compound & space group & system & theory & remark & result & experiment \\
\hline
Sb₂SeTe₂ & - & 2D form, +1% biaxial strain in its plane & DFT-PBEsol & - & energy relative to the unstrained cell 1.561 meV/atom; mean in-plane stress, positive in tension 0.827 N/m & - \\
hexagonal lithium indium oxide LiInO₂ & P6̄m2 & at 4 GPa, started as P3m1 & DFT-PBE & - & lattice constant a 3.682 Å; lattice constant c 4.198 Å; density 5.181 g/cm³; mean distance to the nearest neighbour 2.099 Å; shortest distance from In to another atom 2.099 Å & - \\
tetragonal chromium nitride CrN & I4/mmm & at 5 GPa & DFT-r2SCAN & doubtful & density of states within about 0.4 eV of the Fermi level 0.114 states/eV per atom & - \\
monoclinic Pt₂Ni₆GeSi₇ & Pm & - & DFT-PBE & - & formation energy -0.51 eV per atom & - \\
MoSSe & - & 2D form, -1% biaxial strain in its plane & DFT-PBE & doubtful & electron affinity 3.50 eV & - \\
tin sulfide SnS & - & 2D form, on the lattice of SnSe & GLLB-SC & - & calculated smallest direct gap 2.499 eV & - \\
hexagonal lanthanum nickel tin hydride LaNiSnH₂ & P6₃/mmc & -1.5% uniaxial strain along [0001] & DFT-r2SCAN & - & volume 14.7 Å³ per atom & - \\
cubic perovskite SrZrO₃ & - & - & DFT-PBE & - & volume 14.5 Å³ per atom & SrZrO3 (Pnma): volume 13.79 Å³/atom (diffraction) \\
CuPt-type InGaP₂ & - & +0.5% uniaxial strain along [0001] & GFN1-xTB (tight binding) & - & lowest optical phonon at the zone centre (negative if imaginary) 54.55 cm⁻¹ & - \\
antifluorite Li₂S & Fm3̄m & - & DFT-r2SCAN & - & calculated smallest direct gap 4.864 eV & - \\
monoclinic Pb₄S₂SeTe & P2/m & - & revTPSS & - & volume 28.8 Å³ per atom & - \\
rhombohedral InBP₂ & R3m & -1.2% biaxial strain in the (0001) plane & PET-OMAD-S (machine-learned potential) & - & energy relative to the unstrained cell 2.309 meV/atom; mean in-plane stress, positive in tension -1.739 GPa & - \\
Y2InAl2N5 & R3m & - & DFT-PBE & doubtful: it includes the strain energy of another functional's geometry & formation energy -1.07 eV per atom & - \\
monoclinic tantalum vanadium oxide TaVO₅ & P2₁/m & +1.2% biaxial strain in the (001) plane & DFT-PBE & - & hole mass (harmonic mean over directions) 2.314 m_e; energy relative to the unstrained cell 1.998 meV/atom; mean in-plane stress, positive in tension 1.973 GPa & - \\
monoclinic tungsten iron nickel boride W₄FeNiB₄ & C2/m & +3% biaxial strain in the (100) plane, other dimensions held & DFT-PBE & - & calculated band gap 0.00 eV & - \\
tetragonal cesium gallium fluoride CsGaF₄ & I4̄m2 & - & SevenNet-l3i5 (machine-learned potential) & - & shear modulus (Hill average) 4.30 GPa; Young's modulus (Hill average) 11.62 GPa; elastic constant C11 22.82 GPa; elastic constant C12 12.18 GPa; elastic constant C13 8.19 GPa; elastic constant C33 17.06 GPa & - \\
Cu4Cl3Br & P3m1 & +2.4% uniaxial strain along [1-100], other dimensions held & GFN1-xTB (tight binding) & - & energy relative to the unstrained cell 2.811 meV/atom; uniaxial stress, positive in tension 1.724 GPa & - \\
monoclinic In₄GaP₄As & Cm & +1% biaxial strain in the (001) plane & HSE06@PBE & doubtful: the k-mesh, or the interpolation on it, may be too coarse & calculated smallest direct gap 1.160 eV & - \\
ScInN2 & R-3m & +0.75% uniaxial strain along [0001] & PBEsol0 & - & calculated band gap 3.63 eV & - \\
rhombohedral HfZrCSe & R3m & +2.4% biaxial strain in the (0001) plane, other dimensions held & DFT-PBE & doubtful & mean Fermi velocity 5.060 10⁵ m/s & - \\
half-Heusler MgNiBi & F4̄3m & at 3 GPa & DFT-PBE & without LO-TO splitting & highest zone-center phonon 233 cm⁻¹ & - \\
trigonal gallium aluminum nitride GaAlN₂ & P3m1 & -2.4% biaxial strain in the (10-10) plane & HSE06@PBE & - & calculated smallest direct gap 4.066 eV & - \\
Sn2C3Si3 & R3m & - & DFT (LDA) & - & formation energy 0.40 eV per atom & - \\
orthorhombic neodymium copper oxide Nd₂CuO₄ & Fmmm & - & DFT-PBEsol & - & calculated band gap 0.00 eV & - \\
cubic perovskite YAlO₃ & Pm3̄m & - & optB88-vdW & - & volume 10.1 Å³ per atom & YAlO3 (P63/mmc): volume 12.34 Å³/atom (diffraction) \\
spinel MgRh2O4 & Fd-3m & - & DFT-PBEsol & - & volume 11.1 Å³ per atom & volume 11.08 Å³/atom (diffraction) \\
trigonal Sc₈Se₃Te & P3m1 & - & DFT-r2SCAN & doubtful: it includes the strain energy of another functional's geometry & formation energy -1.03 eV per atom & - \\
HfTiSi2 & P21/m & +2% uniaxial strain along [010] & DFT-PBE & - & density of states within about 0.2 eV of the Fermi level 0.270 states/eV per atom; energy relative to the unstrained cell 3.559 meV/atom; uniaxial stress, positive in tension 3.684 GPa & - \\
Sb₂Te₂S & - & 2D form & DFT-PBE & - & electron affinity 4.30 eV & - \\
orthorhombic tantalum niobium oxide TaNbO₅ & Pmc2₁ & - & DFT-PBE & - & lattice constant a 3.601 Å; lattice constant b 5.757 Å; lattice constant c 12.05 Å; density 4.705 g/cm³; mean distance to the nearest neighbour 1.864 Å; shortest distance from Ta to its first shell of neighbours 1.820 Å & - \\
La2PdTi3O10 & I-4m2 & - & SevenNet-0 (machine-learned potential) & - & volume 12.6 Å³ per atom & - \\
orthorhombic lanthanum vanadium lead oxide LaV₂PbO₆ & Cmmm & - & DFT-r2SCAN & - & largest spin moment on one atom 1.390 μB & - \\